half-Heusler TiPdSn(210) slab
functional: r2SCAN+rVV10
surface energy: 1.95 J/m²

Zn₃BeS₄ (No. 160)
functional: HSE06+D3
computed least direct gap: 3.92 eV
density: 3.87 g/cm³
energy above competing phases: 46 meV/atom

SrZrTeO₆ (No. 149)
functional: r2SCAN meta-GGA
bulk modulus: 95 GPa

RbTlTiO₃ (No. 62)
functional: HSE06 hybrid DFT
computed least direct gap: 4.06 eV

α-La₂W₂O₉
functional: HSE06 hybrid DFT
computed band gap: 4.51 eV

GaAlN2 (Pmc21)
functional: r2SCAN meta-GGA
density: 4.76 g/cm³
energy above competing phases: 3 meV/atom
cohesive energy: 5.14 eV/atom

GaO (No. 44)
functional: Boltzmann equation in r2SCAN
share of the lattice thermal conductivity that is tunnelling between modes at 300 K by the Boltzmann equation in r2SCAN: 0.20 %
ratio of the best direction's lattice thermal conductivity to the worst's at 300 K by the Boltzmann equation in r2SCAN: 1.89
lattice thermal conductivity in its worst direction at 300 K by the Boltzmann equation in r2SCAN: 22.82 W/(m K)
mean width of the phonons, as a share of their frequency, at 300 K by the Boltzmann equation in r2SCAN: 0.77 %
mean lattice thermal conductivity at 300 K by the Boltzmann equation in r2SCAN: 32.72 W/(m K)

Lu2(CN2)3 (R-3c)
functional: r2SCAN meta-GGA
magnetic moment: 0.00 μB per atom

Ga₃O₃N (No. 166)
functional: HSE06 hybrid DFT
computed least direct gap: 3.47 eV
computed band gap with spin-orbit coupling: 3.47 eV

V₂Al₃ (No. 83)
functional: r2SCAN meta-GGA
computed band gap: 0.00 eV

SrZn₂O₃ (No. 36)
functional: HSE06 hybrid DFT
electronic permittivity: 3.45
lowest optical vibration at Γ: 86 cm⁻¹
highest vibration at Γ, with the longitudinal shift: 579 cm⁻¹

BeCdSi2Sb4 (I-4)
functional: r2SCAN meta-GGA
lattice thermal conductivity along a at 300 K by the Boltzmann equation in r2SCAN: 16.13 W/(m K)
lattice thermal conductivity along b at 300 K by the Boltzmann equation in r2SCAN: 16.13 W/(m K)
lattice thermal conductivity along c at 300 K by the Boltzmann equation in r2SCAN: 12.55 W/(m K)
free path beyond which half of the heat is carried at 300 K by the Boltzmann equation in r2SCAN: 309.6 nm
mean lattice thermal conductivity with one isotope of each element at 300 K by the Boltzmann equation in r2SCAN: 15.40 W/(m K)
share of the heat-carrying phonons' scattering that is by four-phonon collisions at 300 K by the Boltzmann equation in r2SCAN: 11.8 %

CaCu3Pt4O12 (Im-3)
functional: r2SCAN with the gap of HSE06, with independent particles
film's extinction coefficient k at 193 nm: 1.48
film's refractive index n at 193 nm: 2.01

Ba₂OTe (No. 129)
functional: r2SCAN meta-GGA
volume: 37.1 Å³ per atom
experimental value: volume = 31.49 Å³/atom (200 K, diffraction)

CaSeO3 (R-3)
functional: r2SCAN meta-GGA
lattice thermal conductivity in its best direction at 300 K by the Boltzmann equation in r2SCAN: 2.14 W/(m K)

Ti4TaIr (C2/m)
functional: r2SCAN, with independent particles
film's extinction coefficient k at 365 nm: 2.82
film's refractive index n at 365 nm: 2.86